Simulation summary

## rhombohedral Pd3Ni4 (R3m)
PBEsol results
calculated energy gap: 0.00 eV

## CdZn3S3Se (Cm)
N12-SX results
calculated energy gap: 2.76 eV

## Y3CoAl3Sn2 (P-62m), (10-10) surface, 6.2 Å film
HSE06 results
calculated energy gap: 0.00 eV

## orthorhombic Fe2PdAl2B2(100) (Cmmm), 7.2 Å film
HSE06 results
calculated energy gap: 0.00 eV

## rhombohedral RuPt(11-20) (R-3m), 5.4 Å film
r2SCAN results
calculated energy gap: 0.00 eV

## tetragonal perovskite cesium strontium chloride(100), 7.8 Å film
HSE12s results
calculated energy gap: 6.18 eV

## monoclinic K2HOBr (P2_1/m)
PBEsol+D3 results
calculated energy gap: 3.53 eV

## monoclinic Sr2ZnNBi(010) (P2_1/m), 8.4 Å film
HISS results
calculated energy gap: 1.26 eV

## YSc2Sb3, slab cut parallel to the (100) plane, about 8 Å thick ({110} on the underlying cubic axes)
HISS results
calculated energy gap: 0.00 eV

## Na4NiPdCr2F14 (C2/m)
HSE06 results
remark: doubtful: the cells may be in different spin or electronic states, so their differences needn't come from the stated change
calculated energy gap: 3.30 eV

## monoclinic ZrHfS3Se (Cm)
HSE06+D3(BJ) results
calculated energy gap: 1.35 eV

## HfNiGa (P-62m), (10-10) surface, 5.9 Å film
HSE06 results
calculated energy gap: 0.00 eV

## tetragonal NiGe4(101) (P4/nbm), 5.7 Å film
N12 results
calculated energy gap: 0.00 eV

## ZrAgAl (P-6m2), (11-20) surface, 11.2 Å film
MS-B86bl results
calculated energy gap: 0.00 eV

## tetragonal LaRh2B2N(100) (I4/mmm), 5.8 Å film
r2SCAN+rVV10 results
calculated energy gap: 0.00 eV

## W2Mo3S10 (Cm)
HSE06+D3(BJ) results
calculated energy gap: 1.43 eV
experiment: Mo0.6W0.4S2 (alloy, P63/mmc): optical gap 1.83 eV (film, 5.2 nm, A exciton peak in optical transmission)